Simulation summary

NbPt3S6Se2 (space group P2/m) (-1% biaxial strain in the (100) plane) was studied in PBE+D3(BJ), where its lattice parameter a equals 5.231 Å, its unit cell dimension b equals 3.531 Å, its lattice parameter c equals 12.07 Å, its ρ equals 7.662 g/cm3, its average nearest-neighbor distance equals 2.427 Å and its shortest bond length from Nb to its first coordination sphere equals 2.449 Å.

Within PBE+U, CaNi2F8 (space group I422) is found to have a lattice parameter a of 5.278 Å and a lattice parameter c of 10.56 Å.

Within r²SCAN, SrAl2TiO6 (space group R32) (at 6 GPa) is found to have a lattice parameter a of 5.148 Å, a lattice parameter c of 12.74 Å, a ρ of 4.862 g/cm3, an average nearest-neighbor distance of 1.901 Å, a shortest bond length from Ti to its first coordination sphere of 1.910 Å and a maximum first-shell bond length around titanium of 1.910 Å.

In experiments on unstrained ZnS (wurtzite 2H, P63mc), the density is 4.09 g/cm³ (X-ray density). In experiments on unstrained ZnS (wurtzite, P63mc), a = 3.811, c = 6.234 Å (artificial material, X-ray diffraction). Within PBEsol, wurtzite ZnS (space group P63mc) (-2.4% uniaxial strain along [11-20]) is found to have a lattice parameter a of 3.788 Å, a lattice parameter c of 6.239 Å, a ρ of 4.246 g/cm3, an average nearest-neighbor distance of 2.309 Å, a shortest bond length from S to its first coordination sphere of 2.309 Å and a maximum first-shell bond length around sulfur of 2.320 Å.

When unstrained SiO2 (P3121) is measured, a = 4.916, c = 5.409 Å (diffraction). When unstrained SiO2 (β-quartz (low-temperature form, trigonal), P3121) is measured, the density is 2.65 g/cm³ (293 K). Within PBE, alpha-quartz SiO2 (+0.75% biaxial strain in the (0001) plane) is found to have a lattice parameter a of 5.060 Å, a lattice parameter c of 5.508 Å, a ρ of 2.450 g/cm3, an average nearest-neighbor distance of 1.636 Å, a shortest bond length from O to its first coordination sphere of 1.636 Å and a maximum first-shell bond length around oxygen of 1.639 Å.

As measured, WS2 (3R, R3m) at ambient pressure has a = 3.162, c = 18.5 Å and a density of 7.73 g/cm³. Within PBE+D3(BJ), 3R-WS2 (space group R3m) (at 0.5 GPa) is found to have a lattice parameter a of 3.152 Å, a lattice parameter c of 17.97 Å, a ρ of 7.987 g/cm3, an average nearest-neighbor distance of 2.406 Å, a shortest bond length from W to its first coordination sphere of 2.406 Å and a maximum first-shell bond length around tungsten of 2.407 Å.

Within PBE+U, Cs4NiGe2O7 (space group P-1) is found to have a lattice parameter a of 6.754 Å, a unit cell dimension b of 7.667 Å and a lattice parameter c of 7.767 Å.

Li2MgPb (space group P63/mmc) was studied in PBEsol, where its lattice parameter a equals 4.860 Å, its lattice parameter c equals 8.642 Å, its ρ equals 4.610 g/cm3, its average nearest-neighbor distance equals 2.836 Å, its shortest bond length from Pb to its first coordination sphere equals 2.806 Å and its maximum first-shell bond length around lead equals 3.161 Å.

TlInClBr (space group P4mm) (+1% uniaxial strain along [001]) was studied in PBE, where its lattice parameter a equals 3.968 Å, its lattice parameter c equals 8.098 Å, its ρ equals 5.660 g/cm3, its average nearest-neighbor distance equals 3.262 Å, its shortest bond length from Cl to its first coordination sphere equals 3.221 Å and its maximum first-shell bond length around chlorine equals 4.054 Å.

In the lab, Li2Te (Fm-3m) shows a = 6.517 Å and a density of 3.39 g/cm³ (fluorite, X-ray). Within PBEsol, antifluorite Li2Te (space group Fm-3m) is found to have a lattice parameter a of 6.448 Å, a ρ of 3.506 g/cm3, an average nearest-neighbor distance of 2.792 Å, a shortest bond length from Li to its first coordination sphere of 2.792 Å and a maximum first-shell bond length around lithium of 2.792 Å.

Within PBEsol, Zn2BiNbN4 (space group Pm) (-1.5% biaxial strain in the (010) plane) is found to have a lattice parameter a of 5.250 Å, a unit cell dimension b of 3.212 Å, a lattice parameter c of 6.095 Å, a ρ of 7.896 g/cm3, an average nearest-neighbor distance of 1.993 Å and a shortest bond length from N to its first coordination sphere of 1.821 Å.

Experiment gives unstrained AgAlO2 (3-layer polytype, R-3m) a = 2.887, c = 18.316 Å (powder XRD). alpha-AgAlO2 (-3.6% uniaxial strain along [0001]) was studied in PBEsol, where its lattice parameter a equals 2.906 Å, its lattice parameter c equals 17.61 Å, its ρ equals 6.451 g/cm3, its average nearest-neighbor distance equals 1.938 Å, its shortest bond length from Al to its first coordination sphere equals 1.911 Å and its maximum first-shell bond length around aluminum equals 1.911 Å.

Pt4Ni4Ge3Si5 (space group Pm) was studied in PBEsol, where its lattice parameter a equals 5.396 Å, its unit cell dimension b equals 3.499 Å, its lattice parameter c equals 11.77 Å, its ρ equals 10.27 g/cm3, its average nearest-neighbor distance equals 2.348 Å and its conventional unit cell angle β equals 90.51 °.

WPt (space group P4/mmm) (-3% uniaxial strain along [110]) was studied in PBE, where its lattice parameter a equals 2.722 Å, its lattice parameter c equals 4.182 Å, its ρ equals 20.32 g/cm3, its average nearest-neighbor distance equals 2.722 Å, its shortest bond length from Pt to its first coordination sphere equals 2.722 Å and its maximum first-shell bond length around platinum equals 2.873 Å.

Ag2PbAsI (space group P3m1) (-0.75% biaxial strain in the (0001) plane) was studied in PBEsol, where its lattice parameter a equals 4.385 Å, its lattice parameter c equals 7.974 Å, its ρ equals 7.813 g/cm3, its average nearest-neighbor distance equals 2.715 Å, its shortest bond length from I to its first coordination sphere equals 2.938 Å and its maximum first-shell bond length around iodine equals 3.581 Å.

Within LDA, Na2H2OSe (space group Pm) is found to have a lattice parameter a of 3.671 Å, a unit cell dimension b of 4.018 Å, a lattice parameter c of 5.997 Å, a ρ of 2.725 g/cm3, an average nearest-neighbor distance of 1.573 Å and a conventional unit cell angle β of 99.98 °.

Within PBEsol, PtPdZn2 (space group Pmmm) is found to have a lattice parameter a of 2.845 Å, a unit cell dimension b of 3.421 Å, a lattice parameter c of 5.695 Å, a ρ of 12.95 g/cm3, an average nearest-neighbor distance of 2.641 Å and a shortest bond length from Pt to its first coordination sphere of 2.642 Å.

Within PBE, MoReS2Te2 (space group Imm2) (-1.5% biaxial strain in the (001) plane) is found to have a lattice parameter a of 6.961 Å, a unit cell dimension b of 7.256 Å, a lattice parameter c of 10.49 Å, a ρ of 7.542 g/cm3, an average nearest-neighbor distance of 2.500 Å and a shortest bond length from S to its first coordination sphere of 2.350 Å.

Sc3In2N5 (space group C2/m) was studied in PBE, where its lattice parameter a equals 10.69 Å, its unit cell dimension b equals 3.261 Å, its lattice parameter c equals 7.957 Å, its ρ equals 5.972 g/cm3, its average nearest-neighbor distance equals 2.254 Å and its conventional unit cell angle β equals 119.4 °.

Within PBEsol, Ta3Nb3CN2 (space group P3m1) (-1.5% biaxial strain in the (0001) plane) is found to have a lattice parameter a of 3.056 Å, a lattice parameter c of 14.70 Å, a ρ of 12.04 g/cm3, an average nearest-neighbor distance of 2.152 Å, a shortest bond length from Ta to its first coordination sphere of 2.142 Å and a maximum first-shell bond length around tantalum of 2.160 Å.

YSc2InN4 (space group P2/m) was studied in PBEsol, where its lattice parameter a equals 5.613 Å, its unit cell dimension b equals 3.270 Å, its lattice parameter c equals 5.681 Å, its ρ equals 5.921 g/cm3, its average nearest-neighbor distance equals 2.270 Å and its conventional unit cell angle β equals 109.9 °.

Sn2WSiO8 (space group R3m) (at 0.5 GPa) was studied in r²SCAN, where its lattice parameter a equals 5.811 Å, its lattice parameter c equals 32.41 Å, its ρ equals 3.035 g/cm3, its average nearest-neighbor distance equals 1.753 Å, its shortest bond length from Si to its first coordination sphere equals 1.591 Å and its maximum first-shell bond length around silicon equals 1.631 Å.

B2NP (space group P-6m2) was studied in rev-vdW-DF2, where its lattice parameter a equals 2.920 Å, its lattice parameter c equals 6.653 Å, its ρ equals 2.252 g/cm3 and its average nearest-neighbor distance equals 1.686 Å.

Within PBEsol, LuSi2NbO8 (space group I-4m2) is found to have a lattice parameter a of 6.592 Å, a lattice parameter c of 5.926 Å, a ρ of 5.829 g/cm3, an average nearest-neighbor distance of 1.714 Å, a shortest bond length from Lu to its first coordination sphere of 2.154 Å and a maximum first-shell bond length around lutetium of 2.318 Å.

In experiments on unstrained Al2Cu (θ, I4/mcm), the density is 4.36 g/cm³. Al2Cu (space group P-3m1) (+4.5% biaxial strain in the (11-20) plane) was studied in PBEsol, where its lattice parameter a equals 2.914 Å, its lattice parameter c equals 6.440 Å, its ρ equals 4.304 g/cm3, its average nearest-neighbor distance equals 2.597 Å, its shortest bond length from Cu to its first coordination sphere equals 2.597 Å and its maximum first-shell bond length around copper equals 2.914 Å.

Within PBE, Na4ZrCO6 (space group C2) (+3% biaxial strain in the (010) plane) is found to have a lattice parameter a of 11.47 Å, a unit cell dimension b of 5.797 Å, a lattice parameter c of 6.494 Å, a ρ of 2.676 g/cm3, an average nearest-neighbor distance of 1.843 Å and a shortest bond length from Na to its first coordination sphere of 2.252 Å.

W3HfS8 (space group P-6m2) (-1% biaxial strain in the (0001) plane) was studied in PBE+D3(BJ), where its lattice parameter a equals 3.202 Å, its lattice parameter c equals 24.25 Å, its ρ equals 7.606 g/cm3, its average nearest-neighbor distance equals 2.432 Å, its shortest bond length from Hf to its first coordination sphere equals 2.478 Å and its maximum first-shell bond length around hafnium equals 2.478 Å.

Within PBEsol, HfWO5 (space group I4mm) is found to have a lattice parameter a of 5.275 Å, a lattice parameter c of 9.653 Å, a ρ of 5.469 g/cm3 and an average nearest-neighbor distance of 1.863 Å.

Within PBEsol, ordered Sn1.5Ge0.5SiN4 (space group Pm) (+2% biaxial strain in the (001) plane) is found to have a lattice parameter a of 8.293 Å, a unit cell dimension b of 3.234 Å, a lattice parameter c of 8.191 Å, a ρ of 5.151 g/cm3, an average nearest-neighbor distance of 1.849 Å and a shortest bond length from Sn to its first coordination sphere of 1.980 Å.

Sr3Mn10O17 (space group R-3m) was studied in PBE+U, where its lattice parameter a equals 5.884 Å and its lattice parameter c equals 38.73 Å.

In the lab, CoSb2 (P21/c) shows a = 6.508, b = 6.388, c = 6.543 Å (powder, on the paper's own axes) and a density of 8.34 g/cm³ (300 K). Within PBE, monoclinic CoSb2 (space group P21/c) is found to have a lattice parameter a of 6.531 Å, a unit cell dimension b of 6.411 Å, a lattice parameter c of 6.567 Å, a ρ of 8.204 g/cm3, an average nearest-neighbor distance of 2.538 Å and a conventional unit cell angle β of 117.1 °.

Within rev-vdW-DF2, ordered W0.5Mo0.5Se0.5Te1.5 (space group P3m1) (at 1 GPa) is found to have a lattice parameter a of 3.462 Å, a lattice parameter c of 13.60 Å, a ρ of 8.722 g/cm3, an average nearest-neighbor distance of 2.670 Å, a shortest bond length from Se to its first coordination sphere of 2.563 Å and a maximum first-shell bond length around selenium of 2.563 Å.